{"formula": "CoZr2", "sg": "I4/mcm", "xc": "revTPSS", "spin moment of zirconium [Bohr magnetons]": 0.00, "spin moment of cobalt [Bohr magnetons]": 0.00}
{"formula": "C15 ZrFe2", "sg": "Fd-3m", "xc": "rVV10", "spin moment of zirconium [Bohr magnetons]": 0.37, "spin moment of iron [Bohr magnetons]": 1.83, "experiment": "ordered moment = 0.32 μB (for Zr, opposite to the moments of iron, at 4.2 K, by polarised neutron diffraction, on a single crystal), ordered moment = 2.11 μB (for Fe, leaving out a diffuse negative magnetisation, at 4.2 K, by polarised neutron diffraction, on a single crystal)"}
{"formula": "Au2Zr", "sg": "I4/mmm", "xc": "RPBE", "spin moment of zirconium [Bohr magnetons]": 0.16}